compound & symmetry & theory & volume [Å³/atom] & experiment \\
\hline
orthorhombic Ba$_2$BiInS$_5$ & Cmc2$_1$ & MS2 & 27.4 & volume 27.36 Å³/atom (293 K, diffraction) \\
Rb3Sb2Br9 & P-3m1 & rev-vdW-DF2 & 36.0 & volume 37.89 Å³/atom (diffraction) \\